Q: What does optB86b-vdW give for RbBa2P5O15 (space group Pc, No. 7)?
A: The volume is 15.0 Å³ per atom.
Experimentally, it has a volume of 14.94 Å³/atom (173 K, diffraction).

Task: estimate the DFT (r2SCAN) result for alpha-spodumene (LiAlSi2O6).
Answer: cohesive energy (Ec) 6.17 eV/atom

Q: What does r²SCAN+D4 give for rock-salt yttrium monoantimonide (space group Fm-3m, No. 225)?
A: The lattice parameter a is 6.189 angstrom.
When it is measured, a = 6.165 Å (diffraction).

Task: estimate the PBE0 result for spinel-type dipotassium tetracyanozincate.
Answer: theoretical energy gap 8.64 eV

Q: What does r²SCAN+D4 give for B1 rubidium iodide?
A: The highest Γ phonon frequency (with NAC) is 103 cm⁻¹ and the LO phonon frequency at Γ is 103 cm⁻¹.
Measurements on it find a zone-centre LO phonon of 106 cm⁻¹ (at 77 or 295 K).

Q: What does HSEsol give for Pt2Al3 (space group P-3m1, No. 164)?
A: The volume is 15.7 Å³ per atom.

Task: estimate the optB88-vdW result for dhcp lanthanum metal (space group P63/mmc, No. 194).
Answer: B0 28 GPa
As measured, it has a bulk modulus of 24.8 GPa.

Q: What does HSEsol give for zabuyelite (dilithium carbonate)?
A: The theoretical direct band gap is 7.35 eV.
In the lab, it shows an optical gap of 7.5 eV (roughly, between 7.1 and 7.6 eV by the onset's assumed shape, at 295 K, by reflection electron energy loss spectroscopy).

Q: What does DFT (PBE) give for TbMnO3 (space group Pnma)?
A: The low-frequency dielectric constant is 23.0.
In experiments on it, the static permittivity is 20.27 (single crystal, along c, 300 K, infrared reflectivity).

Task: estimate the BEEF-vdW result for beta-sodium ferrite.
Answer: volume 14.0 Å³ per atom
Measurements on it find a volume of 13.60 Å³/atom (diffraction).

Q: What does PBE+D3 give for Re2P (space group Pnma, No. 62)?
A: The B0 is 321 GPa.
As measured, Re2P (Pnma) has a bulk modulus of 304 GPa (powder).

Task: estimate the r²SCAN0 result for corundum-type Mg4Ta2O9 (remark: of the electrons alone, at long wavelengths).
Answer: real part of the refractive index 1.83 and birefringence 0.0179

Task: estimate the BLYP result for Ba2YInSe5 (space group Cmc21, No. 36).
Answer: volume 33.0 Å³ per atom
Measurements on it find a volume of 29.37 Å³/atom (153 K, diffraction).

Task: estimate the GLLB-SC result for Zn2In2S5 (space group R3m, No. 160) (on the r2SCAN+rVV10 structure).
Answer: theoretical direct band gap 0.84 eV
In the lab, it shows a band gap of 2.7 eV (IIIa, 300 K, direct, E perpendicular to c, absorption).

Q: What does r²SCAN0 give for neodymium(III) phosphate (space group P21/c, No. 14)?
A: The lattice parameter a is 6.387 angstrom, the unit cell dimension b is 6.952 angstrom, the c is 8.114 angstrom and the unit-cell angle β is 126.23 deg.
Experiment gives it b = 6.95 Å (diffraction, on the paper's own axes).

Q: What does DFT (PBE) give for triclinic cupric tungstate?
A: The formation energy per atom is -1.58 eV/atom.
Experiment gives CuWO4 (P-1) a formation enthalpy of -1105 kJ/mol (298 K).

Q: What does MS2 give for K2ZnSn2Se6 (space group P4/ncc, No. 130)?
A: The formation energy per atom is -0.76 eV/atom.

Q: What does hybrid DFT (HSE06) give for terbium(III) phosphate (space group I41/amd, No. 141) (remark: of the electrons alone, at long wavelengths)?
A: The real part of the refractive index is 1.74 and the birefringence is 0.101.
When it is measured, the refractive index is 1.677 (at 589 nm, in the basal plane).

Task: estimate the RPBE result for MgCu2 Laves phase.
Answer: formation energy per atom -0.15 eV/atom
Experiment gives it a formation enthalpy of -33.55 kJ/mol, or -0.1159 eV/atom (calorimetry).

Task: estimate the PBE+D3 result for Co3O4 (space group Fd-3m) (remark: D3 may have made this false).
Answer: highest Γ phonon frequency (with NAC) 633 cm⁻¹

Q: What does rVV10 give for Nb2SnC MAX phase (space group P63/mmc)?
A: The effective isotropic shear modulus μ is 76.8 GPa, the tensile modulus (isotropic) is 198 GPa, the polycrystalline Poisson's ratio ν is 0.287, the C11 is 241 GPa, the C12 is 92.9 GPa and the C13 is 121 GPa.
Experiment gives it a Young's modulus of 216 GPa.

Q: What does vdW-DF2 give for MnB4 (space group P21/c)?
A: The magnetic moment is 0.00 μB per atom.

Q: What does vdW-DF-cx give for L12 NbRh3?
A: The lattice parameter a is 3.853 angstrom.
Experimentally, it has a = 3.857 Å (diffraction).

Task: estimate the DFT (PBE) result for CeRhAs (space group Pnma, No. 62).
Answer: effective isotropic shear modulus μ 31.1 GPa, tensile modulus (isotropic) 84.7 GPa, polycrystalline Poisson's ratio ν 0.363, C11 103 GPa, C12 59.2 GPa and C13 78.1 GPa